Ca₂Co₃Cd (R3̄m, no. 166) (spins parallel) was studied in r2SCAN, where its average volume per atom equals 18.0 A^3/atom. Within r2SCAN, B2 RhGa (Pm3̄m, no. 221) is found to have an average volume per atom of 13.6 A^3/atom. Measurements on it find a volume of 13.55 Å³/atom (diffraction). ordered Sn₀.₂₅Ge₀.₂₅Si₀.₅O₂ (P3, no. 143) was studied in rigid-ion Morse (force field), where its average volume per atom equals 19.9 A^3/atom. SrO₆Br₂ (C2/c, no. 15) was studied in AM05, where its average volume per atom equals 15.8 A^3/atom. TiSn₃SSe₇ (P3m1, no. 156) (+1.5% biaxial strain in the (0001) plane) was studied in r2SCAN+D3(BJ), where its average volume per atom equals 25.3 A^3/atom. B7NP6 (R3m) was studied in PBEsol, where its average volume per atom equals 10.8 A^3/atom. Within LDA, L12 Pt₃In (-0.8% uniaxial strain along [110]) is found to have an average volume per atom of 15.6 A^3/atom. When unstrained Pt3In (Pm-3m) is measured, the volume is 15.86 Å³/atom (diffraction). Within PBEsol, SiO₂ (Ia3̄d, no. 230) (-1.5% biaxial strain in the (111) plane) is found to have an average volume per atom of 17.1 A^3/atom. When unstrained SiO2 (P3221) is measured, the volume is 12.56 Å³/atom (298 K, diffraction). Within MS2, ZrMnIrGe (F4̄3m, no. 216) is found to have an average volume per atom of 14.7 A^3/atom. Within MACE-MPA-0 (machine-learned potential), SnSb2O6 (P-31m) is found to have an average volume per atom of 14.9 A^3/atom. ZrAu₅Ag₂ (I4/mmm, no. 139) was studied in LAK, where its average volume per atom equals 19.6 A^3/atom. Within PET-MAD-S 1.6 (machine-learned potential), MgSc₂HfN₄ (P2/m, no. 10) is found to have an average volume per atom of 11.2 A^3/atom. Within r2SCAN+D3(BJ)-ATM, C₁₆H₄Cl₄N₄ (P1̄, no. 2) is found to have an average volume per atom of 12.7 A^3/atom. As measured, it has a volume of 12.89 Å³/atom (296 K, diffraction). Ta₃Mo₂CN₄ (P3m1, no. 156) was studied in PET-OMat-S (machine-learned potential), where its average volume per atom equals 10.7 A^3/atom. Within r2SCAN+D3(BJ), ordered PtSe₁.₈Te₀.₂ (Cm, no. 8) (-2.4% uniaxial strain along [001]) is found to have an average volume per atom of 21.2 A^3/atom. PdN2F14 (I4/m) (+1.5% biaxial strain in the (001) plane) was studied in HSE06+D3, where its average volume per atom equals 13.2 A^3/atom.